Calculated properties

Compound	Space group	Case	experiment	Functional	Remark	Result
MnCuO2	P-1	uniaxially strained by -1% along [100]	-	r²SCAN	-	magnetic moment per atom 0.00 μB/atom
Al23Cr4	P6_3/mmc	-	-	r²SCAN	without LO-TO splitting	highest-frequency Γ mode without LO–TO splitting 438 cm^-1
ordered Ba0.5Ca0.5Ag2GeS4	P222	-	-	PET-OMAD-S (machine-learned potential)	-	ΔEf -0.75 eV per atom
ordered Zn0.2Mg0.8Se0.2Te0.8	Imm2	-	-	PBEsol	-	effective mass of electrons 0.16 m_0
Rh2SrSiGe	I4mm	-	-	SCAN	doubtful: it includes the strain energy of another functional's geometry	E − E(Cm) -1.69 meV per atom
Hf2TiW3C2	P3m1	-	-	mBEEF	-	V/N 14.5 Å3/atom
LaGdO3	P6_3/mmc	-	-	HSE06	-	calculated electronic band gap 3.94 eV
YGaCl6	Fm-3m	-	-	PBEsol	doubtful	hole effective mass (harmonic mean over directions) 1.522 m_0
FeNb8	Fmmm	-	-	r2SCAN+rVV10	-	density of states within about 0.2 eV of the Fermi energy 0.968 states/eV per atom
AuAlTiSe4	I-4	on the lattice of AgAlTiSe4	-	HSE06	-	calculated electronic band gap 1.54 eV
ScCs2I5	P4/mmm	uniaxially strained by -1.5% along [001]	-	HSE06	-	calculated electronic band gap 3.08 eV
ordered Hg0.2Cd0.8S0.6Se0.4	Imm2	-	-	PET-MAD-S 1.6 (machine-learned potential)	-	G_VRH 14.63 GPa; E_Hill 40.25 GPa; Hill-averaged Poisson ratio 0.376; polycrystalline longitudinal elastic wave velocity vl 3.627 km s⁻¹; transverse wave speed cT in a polycrystalline solid 1.618 km s⁻¹; Debye temperature from elastic constants 181.4 K
Nb5S2	I4/mmm	-	-	mBEEF	doubtful	density of states within about 0.2 eV of the Fermi energy 0.661 states/eV per atom
ordered Mg0.5Zn0.5SiO3	P3m1	-	-	r²SCAN	-	hole effective mass (harmonic mean over directions) 1.748 m_0; median energy of optical excitations 11.15 eV
ordered Hf0.8Zr0.2S1.8Se0.2	P3m1	-	-	vdW-DF	-	hole effective mass (harmonic mean over directions) 0.317 m_0
Mg6Te5Se	C2/m	-	-	HSE06	-	Debye temperature from elastic constants 305.0 K
ordered Mg0.25Hg0.75S0.5Se0.5	R3m	constrained to the MgPb3S2Se2 lattice	-	HSE06	-	calculated electronic band gap 0.65 eV
SrLaRu2Pb2	P4mm	-	-	PBEsol	-	frequency of the lowest Γ-point optical mode (negative values denote imaginary frequencies) 58.39 cm^-1
ordered Ga0.25Al0.75N	R3m	-	Ga0.25Al0.75N (alloy, P63mc): band gap = 5.2 eV (film, doped, 295 K, photoluminescence)	PBEsol	-	calculated Eg^dir 3.077 eV
MoNi2Ag	P4/mmm	-	-	WC	-	calculated electronic band gap 0.00 eV
Ba2LaAcO4I2	Pm	Amm2 order with 53% unlike pairs	-	HSE06	-	a 6.093 angstrom; lattice parameter b 6.094 angstrom; unit-cell parameter c 7.843 angstrom; crystal density 5.928 g/cc; average distance from each atom to its closest neighbor 2.685 angstrom
TaCo5Al4	P4/mmm	at 12 GPa	-	r²SCAN	-	a 2.747 angstrom; unit-cell parameter c 14.78 angstrom; crystal density 8.687 g/cc; average distance from each atom to its closest neighbor 2.411 angstrom; distance from aluminum to the closest atom in its first coordination shell 2.384 angstrom; longest Al bond length in the first coordination shell 2.417 angstrom
InFe4Ti	F-43m	+1.6% equibiaxial strain in (111)	-	r²SCAN	doubtful	density of states within about 0.2 eV of the Fermi energy 0.897 states/eV per atom; spin polarisation of the electronic states near the Fermi level -39.78 %; highest spin magnetic moment among all atomic sites 2.568 μB; orbital moment m_orb of the most strongly magnetic element 0.043 μB; elastic strain energy 6.293 meV per atom; mean in-plane normal stress in the tension-positive convention 4.035 GPa
CrRbSe2	R-3m	-	-	PBEsol	-	ΔEf -0.76 eV per atom
CoCdCsH6	P312	at 12 GPa	-	rSCAN	doubtful	hole effective mass (harmonic mean over directions) 1.986 m_0
CuAlCo4Ti2	P4/mmm	at 10 GPa	-	r²SCAN	-	density of states within about 0.4 eV of the Fermi energy 0.383 states/eV per atom
Ta3Pd2	I4/mmm	+1.5% biaxial strain in the (100) plane	-	r²SCAN	doubtful	elastic strain energy 3.020 meV per atom
Ag3CrSe4	P-43m	-	-	HSE06	-	magnetic moment per atom 0.17 μB/atom
CrZrHf2N4	Pmmm	-	-	PBEsol	-	polycrystalline longitudinal elastic wave velocity vl 6.685 km s⁻¹; transverse wave speed cT in a polycrystalline solid 3.841 km s⁻¹; Debye temperature from elastic constants 572.8 K
Bi2SbGaS6	R3m	-	-	LDA	doubtful	effective mass of electrons 0.27 m_0
güggenite (Cu2MgO3)	-	-	a = 4, b = 9.35, c = 3.19 Å (diffraction, on the paper's own axes)	r²SCAN	-	a 4.027 angstrom; lattice parameter b 9.330 angstrom; unit-cell parameter c 3.163 angstrom; crystal density 5.573 g/cc; average distance from each atom to its closest neighbor 1.935 angstrom; distance from copper to the closest atom in its first coordination shell 1.904 angstrom
Sn4S2SeTe	R3m	-	-	PET-OMat-S (machine-learned potential)	without LO-TO splitting	highest-frequency Γ mode without LO–TO splitting 213 cm^-1